With r2SCAN meta-GGA, we obtain for La2Cu2PbSn (P-6m2, no. 187) (+0.8% (0001) biaxial strain) a density of states within about 0.2 eV of the Fermi energy of 0.226 states/eV per atom, a ΔE vs. the undeformed cell of 1.391 meV per atom and an average of the two in-plane principal stresses (tension taken as positive) of 1.177 GPa.
Calculations on Ta2OsIr2NiZn2 (P-4m2) with DFT (PBEsol) yield a density of states within about 0.2 eV of the Fermi energy of 0.467 states/eV per atom.
Calculations on manganese aluminium boride MAB phase (+1.2% (100) biaxial strain) with HISS yield a density of states within about 0.2 eV of the Fermi energy of 0.195 states/eV per atom, a near-E_F spin polarization of -40.88 % and a largest atomic spin magnetic moment of 1.141 μB. Experimentally, unstrained Mn2AlB2 (Cmmm) has an ordered moment of 0.71 μB (for Mn, at 1.6 K, by neutron diffraction).
With LDA (VWN), we obtain for RePtSe2Te2 (P-3m1, no. 164) a density of states within about 0.2 eV of the Fermi energy of 0.570 states/eV per atom, a near-E_F spin polarization of 44.12 % and a largest atomic spin magnetic moment of 0.800 μB.
With r2SCAN+D3(BJ), we obtain for EuOI (europium(III) oxyiodide) (P4/nmm, no. 129) a density of states within about 0.2 eV of the Fermi energy of 0.759 states/eV per atom, a near-E_F spin polarization of 90.25 % and a largest atomic spin magnetic moment of 5.981 μB.
Calculations on NpRh2Ge2 (I4/mmm, no. 139) (+1.5% (110) biaxial strain) with r2SCAN-L yield a density of states within about 0.2 eV of the Fermi energy of 0.648 states/eV per atom, a near-E_F spin polarization of 29.10 % and a largest atomic spin magnetic moment of 3.861 μB.
Calculations on infinite-layer SrCuO2 (P4/mmm, no. 123) (+1.5% axial strain along [001] at fixed cross-section) with rMS-RPBEl yield a density of states within about 0.2 eV of the Fermi energy of 0.178 states/eV per atom, an average Fermi velocity of 6.874 10⁵ m/s, a ΔE vs. the undeformed cell of 1.290 meV per atom and a uniaxial tensile stress (negative in compression) of 2.386 GPa.
With WC, we obtain for TiMoN2 (P63/mmc) (+2.25% shear strain between [1-100] and [0001]) a density of states within about 0.2 eV of the Fermi energy of 0.435 states/eV per atom.
Calculations on AuZn5 (Cmmm, no. 65) with WC yield a density of states within about 0.2 eV of the Fermi energy of 0.265 states/eV per atom.
With WC, we obtain for NbNi2Si2 (I4/mmm, no. 139) a density of states within about 0.2 eV of the Fermi energy of 0.606 states/eV per atom.
Calculations on TlKIn2O2 (Cm, no. 8) (at 4 GPa) with DFT (PBEsol) yield a density of states within about 0.2 eV of the Fermi energy of 0.124 states/eV per atom.
Calculations on In4NAs3 (Pmm2, no. 25) (-0.75% (001) biaxial strain) with DFT (PBEsol) yield a density of states within about 0.2 eV of the Fermi energy of 0.057 states/eV per atom, a ΔE vs. the undeformed cell of 0.732 meV per atom and an average of the two in-plane principal stresses (tension taken as positive) of -0.581 GPa.
Calculations on WAu5 (P-62m) with SG4 yield a density of states within about 0.2 eV of the Fermi energy of 0.572 states/eV per atom.
With MS2, we obtain for CuHfO3 (R-3) a density of states within about 0.2 eV of the Fermi energy of 0.627 states/eV per atom, a near-E_F spin polarization of -100 % and a largest atomic spin magnetic moment of 0.684 μB.
Calculations on VTi2Si2C5 (P3m1, no. 156) with r2SCAN meta-GGA yield a density of states within about 0.2 eV of the Fermi energy of 0.370 states/eV per atom, a near-E_F spin polarization of 57.75 %, a Hill shear modulus of 72.70 GPa, an E_Hill of 193.5 GPa, a second-order elastic constant C11 of 340.3 GPa and a second-order elastic constant C12 of 125.8 GPa.
With r2SCAN meta-GGA, we obtain for Ba2IrPtIn4 (Amm2, no. 38) (-1% uniaxial deformation along [010]) (remark: doubtful) a density of states within about 0.2 eV of the Fermi energy of 0.403 states/eV per atom.
Calculations on NbW5Mo (Fmm2, no. 42) (-2% (010) biaxial strain) with HSE06 hybrid DFT yield a density of states within about 0.2 eV of the Fermi energy of 0.321 states/eV per atom.
Calculations on Ti5Nb (Amm2, no. 38) with vdW-DF2 yield a density of states within about 0.2 eV of the Fermi energy of 1.368 states/eV per atom.
Calculations on MoAlGe (I4mm) with MS-B86bl yield a density of states within about 0.2 eV of the Fermi energy of 0.639 states/eV per atom and an average Fermi velocity of 2.966 10⁵ m/s.
With r2SCAN meta-GGA, we obtain for TiPt2S3Se3 (P3m1, no. 156) a density of states within about 0.2 eV of the Fermi energy of 0.098 states/eV per atom.
Calculations on NbOF2 (P4/mmm, no. 123) with AM05 yield a density of states within about 0.2 eV of the Fermi energy of 0.447 states/eV per atom and an average Fermi velocity of 4.581 10⁵ m/s.
Calculations on ZrIn3 (I4/mmm, no. 139) with r2SCAN meta-GGA yield a density of states within about 0.2 eV of the Fermi energy of 0.331 states/eV per atom, an average Fermi velocity of 6.863 10⁵ m/s, a Hill shear modulus of 53.88 GPa, an E_Hill of 133.5 GPa, a second-order elastic constant C11 of 144.9 GPa and a second-order elastic constant C12 of 77.73 GPa.
With r2SCAN meta-GGA, we obtain for NiRuF6 (P312, no. 149) (-3% axial strain along [1-100] at fixed cross-section) a density of states within about 0.2 eV of the Fermi energy of 0.613 states/eV per atom, a near-E_F spin polarization of -100 %, a largest atomic spin magnetic moment of 1.767 μB, a ΔE vs. the undeformed cell of 4.950 meV per atom and a uniaxial tensile stress (negative in compression) of -3.865 GPa.
With WC, we obtain for Li3ScAs2 (P-3m1, no. 164) a density of states within about 0.2 eV of the Fermi energy of 0.060 states/eV per atom.